Calculated properties

[r2SCAN+SOC] β-TaNO: theoretical smallest direct gap = 2.562 eV; vs expt.: smallest direct gap = 2.67 eV (powder, optical)
[GW (G0W0@PBE)] CsRbNaYCl6 (space group F-43m): theoretical smallest direct gap = 7.689 eV
[N12-SX] MgBeZn2Se4 (space group I-42m, no. 121): theoretical smallest direct gap = 3.275 eV
[PBEsol0] Ag2HgSnSTe3 (space group Cm), -1.6% biaxial strain in the (010) plane (remark: doubtful): theoretical smallest direct gap = 0.924 eV
[RS-DDH] C31H19N3 (space group Cc, no. 9): theoretical smallest direct gap = 4.180 eV
[GW (G0W0@r2SCAN)] ordered MgSn0.5Si0.5N2 (space group I-4, no. 82), biaxially strained by -3% in the (001) plane: theoretical smallest direct gap = 4.075 eV
[GLLB-SC] NaCu2VS4 (space group P-42m, no. 111), uniaxial [110] strain of +1.2%: theoretical smallest direct gap = 1.903 eV
[CAM-B3LYP] BTe (space group Fmm2, no. 42): theoretical smallest direct gap = 6.014 eV